First-principles data

cobalt digermanide(100) [C2/m] (d_slab = 3.6 Å) was studied in r2SCAN (remark: doubtful), where its density of states N(E) averaged over approximately E_F ± 0.2 eV equals 0.659 states/eV per atom. TiNb2Ge [Cmcm] was studied in PET-MAD-S 1.6 (machine-learned potential), where its formation energy per atom equals -0.3 eV atom⁻¹. A neutral Ga-on-Ge antisite defect (GaGe) in YGaGe [P3m1] (simulation box of 24 atoms) was studied in HSEsol, where its density of states N(E) averaged over approximately E_F ± 0.4 eV equals 0.161 states/eV per atom. VW2Si6 [I4/mmm] was studied in HSE06, where its density of states N(E) averaged over approximately E_F ± 0.4 eV equals 0.205 states/eV per atom. Within r2SCAN+rVV10, CaZn(110) [Pm-3m] (d_slab = 10.2 Å) is found to have a specific surface energy of 0.8 J m-2. Within r2SCAN, TaNb2Co9(0001) [R-3m] (d_slab = 12.3 Å) is found to have a work function of 4.9 eV. GdCu [Pm-3m] was studied in PET-OMat-S (machine-learned potential), where its volume equals 22 Å3/atom. Experimentally, it has a volume of 21.47 Å³/atom (diffraction). Within r2SCAN+SOC, a neutral S vacancy (next to 2 Ta and 1 W) in TaWS4 [Pmmn] (24-atom cell) is found to have a density of states N(E) averaged over approximately E_F ± 0.4 eV of 0.319 states/eV per atom. Within PBEsol, the (10-10) surface of Y3Pd2Ga3Ge [P-62m] (19.1 Å film) is found to have a specific surface energy of 1.5 J m-2. Within PET-OMAD-S (machine-learned potential), LaY2In6(10-10) [P6/mmm] (d_slab = 14.7 Å) is found to have a specific surface energy of 0.7 J m-2. K3ScH6 [C2/m] was studied in PET-MAD-S 1.6 (machine-learned potential), where its formation energy per atom equals -0.3 eV atom⁻¹. Within LDA, CoCu2(001) [I4/mmm] (d_slab = 5.5 Å) is found to have a net magnetic moment μ of 0.6 μB/atom. Within LDA, Pb4CdS3Se2 [R3m] is found to have an electron band mass of 0.13 m₀. Within r2SCAN, PtPdNi2 [P4mm] is found to have a density of states N(E) averaged over approximately E_F ± 0.4 eV of 1.041 states/eV per atom, a degree of spin polarisation around E_F of -55.40 % and a largest local magnetic moment (spin contribution) of 0.901 μB. Within r2SCAN+SOC, PdTe5(100) [P2/m] (d_slab = 5.1 Å) is found to have a density of states N(E) averaged over approximately E_F ± 0.2 eV of 0.417 states/eV per atom. Ti3RhZn2 [P4mm] was studied in BLYP (remark: doubtful: it includes the strain energy of another functional's geometry), where its formation energy per atom equals -0.4 eV atom⁻¹.